Calculated properties

formula	symmetry	case	functional	theoretical E_gap [eV]	experiment
TiRhPtIn	I-4m2	-	vdW-DF-cx	0.00	-
MgCa2F6	P-31m	+3% uniaxial strain along [0001], other dimensions held	HSE06	8.98	-
monoclinic Li2GeI4	C2/m	constrained to the Li2SnI4 lattice	HISS+SOC	2.98	-
Cs2ZnCl2Br2	I4/mmm	-	r2SCAN0+SOC	5.23	-
CdI2-type VTe2	-	under biaxial strain of -4.5% in the (0001) plane, other dimensions fixed	HSE12s	0.00	-
zinc-blende HgS	-	-	HSEsol	0.34	HgS (F-43m): optical gap 0.54 eV (film, absorption edge from transmission and reflection)
tetragonal Ca4CoCuAg2N2	I4/mmm	constrained to the Sr4CoCuAg2N2 lattice	PBEsol+DMFT	0.00	-
orthorhombic ordered In0.75Al0.25Sb0.75As0.25	Pmm2	-	HSE06	0.53	-
GaN	R3m	at 7.5 GPa	HSE06	3.35	GaN (P63mc) at ambient pressure: band gap 3.4 eV (bulk)
tetragonal ordered Hf0.5Ti0.5IrAuGa	P-4m2	-	PBEsol	0.00	-
orthorhombic RuGe2	Pnnm	constrained to the PtGe2 lattice	HSE06	0.16	-
monoclinic Sr2SnI6	C2/m	-	MS2	2.50	-
TaSnSSe3	P3m1	+1.5% shear strain between [11-20] and [1-100]	HSE06+D3(BJ)	0.00	-
hexagonal LiCl	P6_3mc	-	HSE06	7.35	LiCl (Fm-3m): band gap 9.4 eV
Pb3ZnSe4	Amm2	-	optB86b-vdW	0.48	-
rhombohedral Hf5GeN8	R-3m	-	PBEsol	0.59	-